Simulation summary

[r2SCAN] brucite-type cobalt dihydroxide: largest atomic moment = 2.60 μB, magnetisation = 0.00 T
[r2SCAN+U+rVV10] rutile MnF2 (P42/mnm): largest atomic moment = 4.24 μB, magnetisation = 0.00 T, lead of parallel spins over the best other order = -19 meV per magnetic atom [experiment: ordered moment 5.12 μB (for Mn, neutron powder diffraction)]
[r2SCAN+rVV10] Cs2AuCrBr6 (I4/mmm): largest atomic moment = 3.03 μB, magnetisation = 0.00 T, lead of parallel spins over the best other order = -29 meV per magnetic atom
[r2SCAN+U] Na2Mn3F12 (P312) (remark: the magnetic order is undecided): largest atomic moment = 4.17 μB, magnetisation = 0.62 T, lead of parallel spins over the best other order = 0.0 meV per magnetic atom
[r2SCAN+rVV10] Gd4CN2Cl2 (P-3m1): largest atomic moment = 6.95 μB, magnetisation = 1.91 T, size of the spin polarisation at Fermi level = 100 %, lead of parallel spins over the best other order = 0.0 meV per magnetic atom
[r2SCAN] ReF4 (I4/mmm): largest atomic moment = 1.34 μB, magnetisation = 0.00 T, lead of parallel spins over the best other order = -168 meV per magnetic atom
[r2SCAN] CaCuGe (P6_3/mmc): largest atomic moment = 0.07 μB, magnetisation = 0.06 T, size of the spin polarisation at Fermi level = 47 %, lead of parallel spins over the best other order = 15 meV per magnetic atom
[r2SCAN] Zr2RuAl3 (P6_3/mmc): largest atomic moment = 0.17 μB, magnetisation = 0.06 T, size of the spin polarisation at Fermi level = 46 %, lead of parallel spins over the best other order = 7 meV per magnetic atom